Calculated properties

- cubic yttrium aluminum oxide Y₆Al₂O (Fm3̄m, No. 225): r2SCAN meta-GGA G 36 GPa, Young's modulus 92 GPa
- hexagonal lithium chloride LiCl (P6₃/mmc, No. 194): r2SCAN meta-GGA G 22 GPa, Young's modulus 54 GPa; vs experiment: LiCl (NaCl structure, Fm-3m): Young's modulus 47.97 GPa (polycrystal, 298 K, Voigt-Reuss-Hill average of single-crystal constants, from single-crystal elastic constants); LiCl (rock salt, Fm-3m): shear modulus 20.04 GPa (300 K, Hill average of single-crystal constants, ultrasonic pulse)
- rhombohedral Na₂Sr₂Ti₉V₂TcO₂₈ (R3̄, No. 148): r2SCAN+U G 82 GPa, Young's modulus 210 GPa
- monoclinic cesium uranium oxide Cs₂U₂O₇ (C2/m, No. 12): r2SCAN+U G 22 GPa, Young's modulus 57 GPa
- hexagonal NiBe₂ intermetallic (P6₃/mmc, No. 194): r2SCAN meta-GGA G 121 GPa, Young's modulus 294 GPa
- monoclinic LaCCl (C2/m, No. 12): r2SCAN+rVV10 G 17 GPa, Young's modulus 43 GPa
- hexagonal strontium nickel hydride SrNi₂H₆ (P6/mmm, No. 191): r2SCAN meta-GGA G 40 GPa, Young's modulus 100 GPa
- LaAsTe (Pnma): r2SCAN+rVV10 G 39 GPa, Young's modulus 97 GPa
- tetragonal lanthanum thorium chromium silicide LaTh₃Cr₈Si₈ (P4/mmm, No. 123): r2SCAN meta-GGA G 78 GPa, Young's modulus 190 GPa
- CoScO₃ perovskite: r2SCAN meta-GGA G 118 GPa, Young's modulus 303 GPa
- MnPd4H (Amm2): r2SCAN meta-GGA G 57 GPa, Young's modulus 152 GPa
- ZrTiO4 (Pca21): r2SCAN meta-GGA G 78 GPa, Young's modulus 205 GPa; vs experiment: ZrTiO4 (alloy, Pbcn): Young's modulus 161 GPa (impulse excitation on ceramics of several porosities)
- rock-salt CsF: r2SCAN meta-GGA G 11 GPa, Young's modulus 28 GPa; vs experiment: shear modulus 9.61 GPa (NaCl structure, polycrystal, 298 K, Voigt-Reuss-Hill average of single-crystal constants, from single-crystal elastic constants), Young's modulus 25.41 GPa (NaCl structure, polycrystal, 298 K, Voigt-Reuss-Hill average of single-crystal constants, from single-crystal elastic constants)
- AuAl (C2/m): r2SCAN meta-GGA G 35 GPa, Young's modulus 94 GPa
- orthorhombic lithium lead oxide Li₄PbO₄ (Cmcm, No. 63): r2SCAN meta-GGA G 41 GPa, Young's modulus 104 GPa
- monoclinic sodium silver palladium telluride Na₃AgPd₂Te₄ (Cm, No. 8): r2SCAN meta-GGA G 10 GPa, Young's modulus 26 GPa